DFT results

Formula  Symmetry  System  Theory  Remark  Result  experimental value
cubic BTO  -  -  LDA  -  shear modulus (Hill average) 125.0 GPa; Young's modulus (Hill average) 309.0 GPa; elastic constant C11 347.4 GPa; elastic constant C12 118.9 GPa; elastic constant C44 132.8 GPa; Poisson's ratio (Hill average) 0.236  Young's modulus = 120 GPa (cubic, ceramic, above Tc), C11 = 214 GPa (cubic), C12 = 140 GPa (cubic), C44 = 119 GPa (cubic); BaTiO3 (P4mm): shear modulus = 38 GPa (ceramic, 298 K, about 99% dense, ultrasonic); BaTiO3 (tetragonal, P4mm): Poisson's ratio = 0.332 (polycrystal, 293 K, isotropic average from single-crystal data)
BaSrF2I2  P21/m, No. 11  -  LDA  doubtful: it includes the strain energy of another functional's geometry  energy of formation -3.08 eV per atom  -
Ga3AlN4 (gallium aluminum nitride)  P3m1, No. 156  C_{N} (site 1 of 4), 1 in every 16 substituted  LDA  -  substitution energy 5.02 eV  -
Zr2SSe3  Cm, No. 8  2D sheet, 2-layer slab  r²SCAN+D3(BJ)  -  hole mass (harmonic mean over directions) 0.216 m_e  -
As3PNb4O16  P1, No. 1  -  SevenNet-0 (machine-learned potential)  -  volume 14.1 Å³ per atom  -
SnGeSi2O8  Pm, No. 6  -  r²SCAN  -  mean electron mass 0.36 electron masses  -
TaMoS3Se  P3m1, No. 156  Sb_{S} (site 1 of 3), 1 in every 12 substituted  r²SCAN+D3(BJ)  -  density of states within about 0.4 eV of the Fermi level 0.312 states/eV per atom  -
nickel disilicide (NiSi2)  Immm, No. 71  Zn_{Si}, (110)-oriented, in-plane biaxial strain of +2%, 1 of 16 sites doped  LDA  doubtful: it includes the strain energy of another functional's geometry  substitution energy -0.23 eV  -
K8Ta4Sb4O23N  P4mm  -  LDA  -  largest spin moment on one atom 0.648 μB  -
WSSe  R3m, No. 160  2D sheet, 1 monolayer  LDA  -  cleavage energy 0.21 J/m²  -
Cd2SSe  P4/mmm, No. 123  As_{S}, x_As = 12.5%  GGA-PBEsol  -  lattice constant a 3.921 Å; lattice constant c 5.525 Å; mean distance from the doped site to its 6 nearest neighbours 2.801 Å; change in volume per atom 0.731 %  -
Nb2Mn  P-3m1  (0001) surface, 8.5 Å film  GGA-PBEsol  doubtful  density of states within about 0.2 eV of the Fermi level 0.878 states/eV per atom  -
halite (sodium chloride)  -  (110) surface plane, 10.0 Å thick layer  r²SCAN  -  electron affinity 1.50 eV  NaCl (Fm-3m): electron affinity = 0.5 eV (single crystal, from Ag vacuum threshold minus Ag contact barrier, internal photoemission threshold)
(11-20) InGaPAs surface  R3m, No. 160  8.3 Å thick layer  HSE06@PBE  -  calculated band gap 1.79 eV  -
TiSSe  P3m1, No. 156  2D sheet, 4-layer slab  GGA-PBE  doubtful  work function 5.53 eV  -
SrCl2  Pnnm  (010) surface, 6.6 Å film  HSE06@PBE  -  calculated band gap 6.46 eV  bulk SrCl2 (Fm-3m): band gap = 7.5 eV (Cl K and L2)
Y2ScIn3Al2N8  Pm, No. 6  -  GGA-PBEsol  doubtful  mean electron mass 0.26 electron masses  -
trigonal tellurium  P3121, No. 152  -  CHGNet 0.3.0+D3(BJ) (machine-learned potential)  -  volume 33.6 Å³ per atom  volume = 34.00 Å³/atom (diffraction)
TaMoSe4 (tantalum molybdenum selenide)  P-6m2, No. 187  As_{Se} (next to 3 Mo), 1 in every 16 substituted  GGA-PBE  doubtful  density of states within about 0.4 eV of the Fermi level 0.486 states/eV per atom  -
In4Se3S  Pmn21, No. 31  2D sheet, 1 monolayer  RPBE+D3  doubtful  ionization potential 5.86 eV  -
6H-ZnS  P63mc  (10-10) surface, 11.1 Å film  r²SCAN+D3(BJ)-ATM  -  electron affinity 4.02 eV  ZnS (cubic, F-43m): electron affinity = 3.9 eV (298 K)
intermetallic PdAuSn2  -  film with its surfaces parallel to the (10-10) planes, t ≈ 15 Å, outermost Sn atoms replaced with Bi  GGA-PBE  -  work function 4.13 eV  -
W2SnMoS8 (tungsten tin molybdenum sulfide)  Pmm2, No. 25  -  PBE+D3(BJ)  -  density of states within about 0.4 eV of the Fermi level 0.216 states/eV per atom; energy of mixing from WMoS4 and WSnS4 in the P-6m2 structure 96.63 meV/atom  -
(100) rutile titanium dioxide surface  P42/mnm, No. 136  9.2 Å thick layer  GGA-PBEsol  -  surface energy 0.80 J/m²  TiO2 (rutile, P42/mnm): mean surface energy = 2.2 J/m² (anhydrous surface)